DFT results

We ran r²SCAN+rVV10 on the (110) facet of Ag$_2$MgS$_4$Si (Pc) and found that its surface energy is 0.51 J/m².
In the lab, Sr2VO4 (I4/mmm) shows a volume of 13.22 Å³/atom (diffraction). When alpha-Sr2VO4 (I4/mmm) is calculated with r²SCANh, the volume is 13.2 Å³ per atom.
When ordered Hg$_{0.5}$Cd$_{0.5}$S (P3m1) is calculated with DFT-HSE06, the calculated least direct gap is 1.18 eV and the calculated band gap with spin-orbit coupling is 1.16 eV.
When antifluorite Rb$_2$Se is calculated with the study of doping limits (r²SCAN, against HSE06's band edges), the n-type doping limit below the conduction-band bottom is -0.81 eV and the p-type doping limit above the valence-band top is 0.39 eV.
We ran DFT (LDA) on AlSiW (P3$_2$12) and found that its volume is 13.8 Å³ per atom.
When SbSiTe3 (P-31m) is calculated with DFT-HSE06, the formation energy is -0.15 eV per atom.
When Nb5Al3 (I4/mcm) is calculated with DFT-r2SCAN, the shear modulus is 66 GPa and the Young's modulus is 175 GPa.
When the (103) facet of C$_2$TaTh (Pnma) is calculated with DFT-r2SCAN, the work function is 2.96 eV.
We ran DFT-r2SCAN on Ca$_4$O$_9$Sb$_2$ (P-3c1) and found that its volume is 13.6 Å³ per atom.
When CuPd$_6$Zn$_2$ (P4$_2$/mnm) is calculated with DFT-r2SCAN, the density is 10.86 g/cm³, the energy above competing phases is -2 meV/atom, the cohesive energy is 3.85 eV/atom and the states at Fermi level is 0.21 per eV per atom.
We ran r²SCAN+rVV10 on CuHfS$_3$Tl (Cmcm) and found that its formation energy is -1.17 eV per atom.
We ran DFT-HSE06 on GaInMgO$_4$ (Imma) and found that its formation energy is -2.07 eV per atom.